Simulation summary

* YScAl₂N₄ (space group #65): MACE-MPA-0 (machine-learned potential) (remark: doubtful: the cell and its end members may not have kept one structure) energy of mixing ΔE_mix (reference states: YSc₃N₄ and YAl₃N₄, both in space group Cmmm) 178.4 meV atom⁻¹
* TaNb2CN2 (space group Imm2), (010) surface, 4.4 Å film: r²SCAN electronic density of states near the Fermi level (within about 0.2 eV) 0.241 states/eV per atom
* MgCd₂SeTe₂ (space group #156): GLLB-SC computed band-gap energy 1.79 eV
* (001)-oriented TiGe₂O₆ surface (space group #5), film thickness 11.7 Å: GGA-PBE ionization potential (IP) 8.39 eV
* HfZrN (space group Pmn21): PET-OMAD-S (machine-learned potential) minimum optical phonon frequency ω_min at the Γ point (imaginary modes negative) 42.37 1/cm
* B₂PN, two-dimensional structure: GFN1-xTB (tight binding) mean in-plane stiffness (2D Young's modulus) 166.9 N/m
* ordered CsCl₀.₅I₀.₅ (space group #123): r²SCAN average volume per atom 52.2 Å3/atom
* CoNi4Si10 (space group Immm), neutral Ni vacancy (site 1 of 2), 30-atom cell: r²SCAN+rVV10 electronic density of states near the Fermi level (within about 0.4 eV) 0.228 states/eV per atom
* CoNiGeSi (space group Pmc21): GGA-PBEsol lattice parameter a 3.218 Å, cell parameter along the b axis 5.821 Å, c-axis length 5.233 Å, theoretical density 7.398 g/cm3, nearest-neighbor distance averaged over all atoms 2.283 Å, shortest nearest-neighbor distance 2.270 Å
* Pt₂Ga₃ (space group #164): r²SCAN+rVV10 electronic density of states near the Fermi level (within about 0.4 eV) 0.207 states/eV per atom
* KMgAs (space group P63mc), (11-20) surface, 6.7 Å film: HSE06@PBE ionization potential (IP) 4.19 eV
* NaYAsBr (space group #123): GGA-PBEsol electronic density of states near the Fermi level (within about 0.4 eV) 0.036 states/eV per atom
* HfSTe (space group P3m1): PBE+D3(BJ) electronic density of states near the Fermi level (within about 0.2 eV) 0.224 states/eV per atom, avg. Fermi velocity v_F 3.874 10⁵ m/s
* Ti3Se4 (space group P63/m), (0001) surface, 7.1 Å film: GGA-PBE electronic density of states near the Fermi level (within about 0.2 eV) 0.904 states/eV per atom
* face-centered cubic Ir: SevenNet-l3i5 (machine-learned potential) average volume per atom 14.6 Å3/atom; vs expt.: volume 14.15 Å³/atom (diffraction)
* Pd3Zn (space group P63/mmc): PET-MAD-S 1.6 (machine-learned potential) E_f -0.35 eV per atom
* TiFeI₆ (space group #146): HSEsol (remark: doubtful) computed band-gap energy 1.19 eV
* HfTiO4 (space group P2/c), (001) surface, 7.6 Å film: GGA-PBE computed band-gap energy 2.35 eV; vs expt.: HfTiO4 (orthorhombic, Pbcn): optical gap 3.42 eV (nanostructure, nanocrystalline sputtered film, allowed indirect transition, optical transmission)
* ordered Sc₀.₅Al₀.₅N, (110) thin film, t_film ≈ 8 Å, surface ∥ parent {100}_cubic, outermost Sc → Y: LDA nearest-neighbor distance averaged over all atoms 2.043 Å, geometric thickness (center to center of the outermost atoms) 7.153 Å, distance from a substituted site to the nearest host atom in the film 2.159 Å
* Mg₂ZrO₄ (space group #122), nitrogen dopant on an oxygen site, 12.5% N-doped: LDA M_tot per cell 1 μB, largest single-site spin moment (m_max) 0.510 μB
* MoN (space group #194), neutral oxygen interstitial defect, 32-site supercell, μ_N at the N-rich limit: LAK (remark: doubtful: it includes the strain energy of another functional's geometry) formation energy E_f 2.88 eV
* (110)-oriented Si₂CGe surface (space group #26), film thickness 15.1 Å: PET-MAD-S 1.6 (machine-learned potential) E_surf 0.88 J/m2
* (11-20)-oriented Li₃LaCSe surface (space group #156), film thickness 8.1 Å: GGA-PBEsol computed band-gap energy 1.13 eV
* MnCoAl₂, (110) thin film, ~8 Å thick, outermost Al replaced by In: r²SCAN computed band-gap energy 0.00 eV
* (100)-oriented BaFe₂PAs surface (space group #107), film thickness 5.8 Å: RPBE (remark: doubtful) electronic density of states near the Fermi level (within about 0.2 eV) 1.238 states/eV per atom
* Mg₂CdHg₂S₅ (space group #119): PBE+D3 minimum optical phonon frequency ω_min at the Γ point (imaginary modes negative) 22.47 1/cm
* ordered Sc₂Se₀.₅S₂.₅, neutral sulfur vacancy defect (site 1 of 5) in a sheet, cell size N_atoms = 30: GGA-PBE (remark: doubtful) electron affinity 5.07 eV
* TaNb₅N₆ (space group #8), molybdenum dopant on a niobium site (site 1 of 5), 1 of 15 replaced: GGA-PBEsol substitutional energy 1.82 eV
* (100)-oriented CsO₃Cl surface (space group #31), film thickness 6.6 Å: GGA-PBE computed direct band gap 5.347 eV
* LiNO₂ (space group #44): revTPSS (remark: doubtful: it includes the strain energy of another functional's geometry) E_f -0.85 eV per atom; vs expt.: LiNO2 (phase not stated): formation enthalpy -372.4 kJ/mol (298 K)
* PbZnSe₂ (space group #160): LDA computed band-gap energy 0.49 eV
* BeZn₅O₆ (space group #157), boron dopant on a zinc site (site 1 of 2), 20% B-doped: GGA-PBE lattice parameter a 5.419 Å, c-axis length 4.860 Å, ⟨d⟩ from the doped site to its 4 NNs 1.514 Å, ΔV/V (per-atom volumes) -9.190 %